Calculated properties

When InO6Sr2Ta (P21/c) is measured, the band gap is 3.84 eV (powder, diffuse reflectance). When InO6Sr2Ta [Fm-3m] is calculated with PBE0, the calculated E_g is 6.69 eV.

We ran AM05 on CuF12NiRh2 [P-1] and found that its calculated E_g is 0.00 eV.

When GeO7SiY2 [Cm] (biaxially strained by +1% in the (010) plane) is calculated with GW (G0W0 from PBE), the calculated E_g is 6.48 eV.

We ran PBE0@PBE on C6Si5Sn [P3m1] and found that its calculated E_g is 2.28 eV.

When ordered AlSe0.75S0.25 [P3m1] (biaxially strained by +0.8% in the (0001) plane) is calculated with LAK, the calculated E_g is 1.80 eV.

When ordered Sn0.75Ge0.25O2 [Cmmm] is calculated with HSE06@PBE, the calculated E_g is 2.30 eV.

We ran PBEsol on Cu8Mg3Pd [P-4m2] (sheared by +4.5% between the [100] and [001] axes) and found that its calculated E_g is 0.00 eV.

We ran HSE03 on HfO6Pb2Ti [I4mm] and found that its calculated E_g is 3.24 eV.